DFT results

Within HSE06@PBE, lithium indium diselenide [#33] (-3% biaxial strain in the (010) plane, other dimensions held) is found to have a calculated smallest direct gap of 2.661 eV. As measured, unstrained LiInSe2 (Pna21) has a band gap of 2.83 eV (298 K). Within r2SCAN, MoCl<sub>6</sub> [#229] is found to have a calculated smallest direct gap of 1.636 eV. YScGaN<sub>3</sub> [#156] (on the lattice of YScInN3) was studied in HSE06, where its calculated smallest direct gap equals 3.006 eV. Ba3P2O8 [R-3m] was studied in PBEsol, where its calculated smallest direct gap equals 5.242 eV. Within HSE06@PBE, MgZnSn2O6 [R3] (+2.4% biaxial strain in the (0001) plane, other dimensions held) is found to have a calculated smallest direct gap of 3.530 eV. Within AM05, w-aluminum nitride (on the lattice of GaN) is found to have a calculated smallest direct gap of 3.421 eV. Measurements on unstrained AlN (P63mc) find a band gap of 6.0 eV (direct). W<sub>2</sub>S<sub>3</sub>Se [#156] was studied in HSE06@PBE, where its calculated smallest direct gap equals 1.958 eV. Within GW (G0W0@PBE), WMoS<sub>3</sub>Se [#156] (-2.25% biaxial strain in the (0001) plane) (remark: doubtful) is found to have a calculated smallest direct gap of 3.202 eV. Within HSE06@PBE, Cs<sub>2</sub>SrPbCl<sub>6</sub> [#123] is found to have a calculated smallest direct gap of 3.482 eV. W3MoO12 [I4mm] (+1.6% uniaxial strain along [001], other dimensions held) was studied in rev-vdW-DF2, where its calculated smallest direct gap equals 0.301 eV. SnGeO<sub>4</sub> [#65] (+2.4% uniaxial strain along [010], other dimensions held) was studied in PBEsol, where its calculated smallest direct gap equals 0.804 eV. Within PBE+SOC, SnS [Fm-3m] (on the lattice of SnSe) (remark: doubtful: the gap is so narrow that the bands may be crossed or inverted) is found to have a calculated smallest direct gap of 0.113 eV. When unstrained SnS (alpha-SnS, orthorhombic Pnma) is measured, the smallest direct gap is 1.3 eV (single crystal, 300 K, spectroscopic ellipsometry).